First-principles data

## TiZrLaKO₆ (space group P2/m), at 6 GPa
DFT (PBE) results
calculated direct band gap: 2.497 eV

## Cs₂MnTe₂ (cesium manganese telluride) (space group Ibam), uniaxial strain ∥ [010]: -4.5%
r2SCAN meta-GGA results
unit-cell parameter a: 8.171 Å
lattice parameter b: 14.73 Å
lattice parameter c: 7.277 Å
density: 4.367 g/cm3
mean nearest-neighbor separation: 3.173 Å
shortest Mn–neighbor distance in the first coordination shell: 2.777 Å
measured: Cs2MnTe2 (Ibam): a = 7.963, b = 15.198, c = 7.139 Å (crystal structure determination, on the paper's own axes)

## vacancy-ordered double perovskite cesium tin(IV) chloride
r2SCAN meta-GGA results
bulk modulus B: 12 GPa

## intermetallic Fe₂CoNi₂ (space group R3̄m)
DFT (PBEsol) results
unit-cell parameter a: 2.474 Å
lattice parameter c: 30.29 Å
density: 8.938 g/cm3
mean nearest-neighbor separation: 2.461 Å

## tetragonal YOCl (space group P4/nmm), +3% biaxial strain in the (001) plane
DFT (PBEsol) results
unit-cell parameter a: 3.979 Å
lattice parameter c: 6.336 Å
density: 4.646 g/cm3
mean nearest-neighbor separation: 2.465 Å
shortest Cl–neighbor distance in the first coordination shell: 2.891 Å
first-shell Cl bond distance (max.): 3.979 Å
measured: unstrained YOCl (P4/nmm): a = 3.895, c = 6.584 Å (powder X-ray diffraction)

## HgBi2O6 (space group P42/mnm)
DFT (PBE) results
remark: doubtful
electronic DOS in a window of about ±0.4 eV centered on the Fermi energy: 0.240 states/eV per atom

## PbSrHf2O6 (space group P-6m2)
LAK results
mean atomic volume: 15.7 Å^3/atom

## CoAgBr2 (space group R3m)
SevenNet-l3i5 (machine-learned potential) results
mean atomic volume: 26.3 Å^3/atom

## orthorhombic magnesium germanium nitride, ε_biax = +3% in the (001) plane
PBE0@PBE results
calculated direct band gap: 4.207 eV
measured: MgGeN2 (Pna21): band gap = 4.28 eV (film, optical transmittance)

## CoPt₂NiSi₄ (cobalt platinum nickel silicide) (space group Pm), ε_biax = +3% in the (001) plane
DFT (PBE) results
first-shell Pt bond distance (max.): 2.904 Å
relative change in the (001) interplanar spacing: -2.705 %

## WMo₃S₈ (tungsten molybdenum sulfide) (space group Imm2), ε_biax = +0.8% in the (010) plane
GFN1-xTB (tight binding) results
remark: doubtful: it relaxed to a cell whose proportions differ from the given one's by over 8%
mean atomic volume: 17.8 Å^3/atom

## ScYSi₂O₇ (space group C2/c), C2 configuration, 33% heteroatomic pairs
r2SCAN meta-GGA results
remark: doubtful
direction-averaged hole mass m_h (harmonic mean): 2.850 m_e

## RuCoVSi₆ (ruthenium cobalt vanadium silicide) (space group P3m1)
optB86b-vdW results
remark: doubtful: it includes the strain energy of another functional's geometry
E_f: -0.25 eV/atom

## SrHfCu8Ge2 (space group Cmmm), -0.8% biaxial strain in the (010) plane
DFT (PBEsol) results
electronic DOS in a window of about ±0.4 eV centered on the Fermi energy: 0.415 states/eV per atom
mean in-plane stress (negative in compression): -1.870 GPa

## alpha-lead(II) oxide
DFT-LDA results
arithmetic mean of the Voigt and Reuss shear moduli: 15.06 GPa
VRH-averaged elastic modulus E: 39.25 GPa
single-crystal elastic constant C11: 78.45 GPa
single-crystal elastic constant C12: 74.69 GPa
single-crystal elastic constant C13: 20.19 GPa

## CsB3C5 (space group Amm2)
SevenNet-l3i5 (machine-learned potential) results
arithmetic mean of the Voigt and Reuss shear moduli: 35.24 GPa
VRH-averaged elastic modulus E: 93.45 GPa

## GaAlN₂ (gallium aluminum nitride) (space group P3m1), ε_biax = -2.4% in the (0001) plane
PET-OMAD-S (machine-learned potential) results
mean atomic volume: 10.5 Å^3/atom

## Sr2HfSnO6 (space group C2/m)
SevenNet-0+D3(BJ) (machine-learned potential) results
E_f: -2.97 eV/atom

## ZrTaTi2Si4 (space group Pmmm)
DFT (PBEsol) results
mean atomic volume: 15.3 Å^3/atom

## KScZr₂O₆ (potassium scandium zirconium oxide) (space group Amm2), at 4 GPa
DFT (PBEsol) results
mean atomic volume: 13.5 Å^3/atom

## WSeTe, atomically thin sheet
PET-OMAD-S (machine-learned potential) results
average in-plane Young's modulus of the sheet: 107.4 N/m

## K₂TaNbO₆ (potassium tantalum niobium oxide) (space group P4/mmm)
DFT (PBEsol) results
E_f: -2.70 eV/atom

## Li4MnCo3O8 (space group R-3m)
DFT (PBE) results
remark: doubtful
electronic DOS in a window of about ±0.4 eV centered on the Fermi energy: 0.266 states/eV per atom

## Co₂Ni₃Si₁₀ (cobalt nickel silicide) (space group I4/mmm)
WC results
electronic DOS in a window of about ±0.4 eV centered on the Fermi energy: 0.186 states/eV per atom

## AlGaPAs (space group Pmc21)
LAK results
remark: doubtful
average electron effective mass: 0.31 m_e

## PbGeCSe (space group R3m)
DFT-LDA results
calculated E_g: 0.00 eV

## intermetallic RuNiZnSn (space group P4mm)
DFT (PBEsol) results
electronic DOS in a window of about ±0.2 eV centered on the Fermi energy: 0.415 states/eV per atom
mean carrier speed at the Fermi energy: 4.911 10⁵ m/s

## hcp ruthenium, -2.4% biaxial strain in (101̄0), no Poisson relaxation
DFT (PBE) results
remark: without LO-TO splitting
maximum zone-center phonon frequency (no LO-TO splitting): 300 cm⁻¹

## BiSb₃Se₂Te₄, atomically thin sheet, uniaxial strain ε_yy = +1.6%, y in-plane and ⊥ shortest lattice vector
HSE06 hybrid DFT results
ionization energy: 5.27 eV

## intermetallic LuFeAl (space group Amm2)
DFT (PBE) results
unit-cell parameter a: 8.571 Å
lattice parameter b: 5.316 Å
lattice parameter c: 9.081 Å

## boron nitride (space group P6̄m2), ε_biax = +1% in the (0001) plane
GFN1-xTB (tight binding) results
mean atomic volume: 9.4 Å^3/atom
measured: unstrained BN (F-43m): volume = 5.91 Å³/atom (diffraction)

## kyanite (Al₂SiO₅) (space group P1̄)
optB88-vdW results
calculated direct band gap: 5.475 eV
measured: band gap = 9.4 eV (kyanite, 300 K, normal-incidence specular reflectance)